{"compound": "K2RbBiF6", "space_group": "R3", "system": "+1% biaxial strain in the (11-20) plane", "method": "HSE", "calculated band gap [eV]": 6.3}
{"compound": "BeAg2PbSe4", "space_group": "I-4", "method": "AM05", "volume [Å³ per atom]": 25}
{"compound": "VRuNi2", "space_group": "P4/mmm", "method": "MACE-MPA-0 (machine-learned potential)", "elastic constant C44 [GPa]": 164.9, "Poisson's ratio (Hill average)": 0.281, "longitudinal speed of sound in a polycrystal [km/s]": 6.520, "transverse speed of sound in a polycrystal [km/s]": 3.599, "elastic Debye temperature [K]": 519.6}
{"compound": "ordered CaZn0.5Hg0.5As", "space_group": "Cm", "method": "GGA-PBEsol", "volume [Å³ per atom]": 24}
{"compound": "YTiB4", "space_group": "P6/mmm", "system": "on the lattice of YZrB4", "method": "LDA (VWN)", "density of states within about 0.2 eV of the Fermi level [states/eV per atom]": 0.290}
{"compound": "SnReS4", "space_group": "R3m", "method": "r²SCAN+D3(BJ)", "volume [Å³ per atom]": 20}
{"compound": "K2InI5", "space_group": "C2", "method": "HSE", "remark": "without LO-TO splitting", "top optical phonon [cm⁻¹]": 176}
{"compound": "TiRh5", "space_group": "Cmmm", "system": "+2% uniaxial strain along [001]", "method": "HSE", "calculated band gap [eV]": 0.0}
{"compound": "Sr4HfPbO8", "space_group": "P2/m", "method": "CAM-B3LYP", "shear modulus (Hill average) [GPa]": 58.00, "Young's modulus (Hill average) [GPa]": 149.1, "highest zone-centre vibration of the computed cell [cm⁻¹]": 644.5, "Poisson's ratio (Hill average)": 0.285, "longitudinal speed of sound in a polycrystal [km/s]": 5.365, "transverse speed of sound in a polycrystal [km/s]": 2.940}
{"compound": "ordered GaTe0.5Se0.5", "space_group": "P-6m2", "lab value": "GaTe0.5Se0.5 (alloy, monoclinic, C2/m): band gap 1.8 eV (nanostructure, photoluminescence)", "method": "HSE06+D3", "calculated smallest direct gap [eV]": 1.017}
{"compound": "Mg6SSe5", "space_group": "C2/m", "method": "r²SCAN+D4", "remark": "doubtful", "mean electron mass [electron masses]": 0.31}
{"compound": "ordered Ga0.5Al1.5BP3", "space_group": "P3m1", "method": "PET-OMAD-S (machine-learned potential)", "energy of formation [eV per atom]": -0.3}